## Co8MgSc3 (space group #160)
r2SCAN results
ΔHf: -0.2 eV per atom

## As2Rb2Si (space group #72)
r2SCAN results
ΔHf: -0.6 eV per atom

## B2C6Ca (space group #42)
r2SCAN results
ΔHf: -0.2 eV per atom

## I3KMn (space group #62)
HSE06 results
ΔHf: -1.2 eV per atom

## A15 PdV3
PBEsol results
ΔHf: -0.2 eV per atom

## Ba2CuGeSi2 (space group #69)
r2SCAN results
ΔHf: -0.5 eV per atom

## O7Sc2Ti2 (space group #12)
r2SCAN results
ΔHf: -3.6 eV per atom

## Al2Se6Zn3 (space group #146)
r2SCAN results
ΔHf: -0.9 eV per atom

## Cs2O3Pb2 (space group #199)
r2SCAN+rVV10 results
ΔHf: -1.4 eV per atom

## AgCd2GaS4 (space group Pmn21)
r2SCAN+rVV10 results
ΔHf: -0.7 eV per atom

## LiGaSi (space group F-43m)
r2SCAN results
ΔHf: -0.2 eV per atom

## ZrS3 (space group P21/m)
r2SCAN+rVV10 results
ΔHf: -1.4 eV per atom
expt.: formation enthalpy = -619.8 kJ/mol (powder, assessed value from Chemical Thermodynamics of Zirconium)

## LaNiO6RuSr (space group #7)
r2SCAN results
ΔHf: -2.3 eV per atom

## CuSSb (space group #62)
HSE06 results
ΔHf: -0.2 eV per atom

## K2LiMnH6 (space group Fm-3m)
r2SCAN results
ΔHf: -0.2 eV per atom

## stibnite (S3Sb2)
r2SCAN+rVV10 results
ΔHf: -0.3 eV per atom
expt.: formation enthalpy = -36 kcal/mol (298 K)